DFT results

AFQMC gives cubic perovskite strontium germanate (on the r2SCAN structure) (remark: in a supercell of 10 atoms, carried to the infinite crystal by the RPA) a volume of 11 Å³ per atom. Measurements on SrGeO3 (C2/c) find a volume of 15.91 Å³/atom (293 K, diffraction).
RPBE gives tetragonal LaOCl (P4/nmm) a volume of 21 Å³ per atom. Measurements on it find a volume of 19.47 Å³/atom (293 K, diffraction).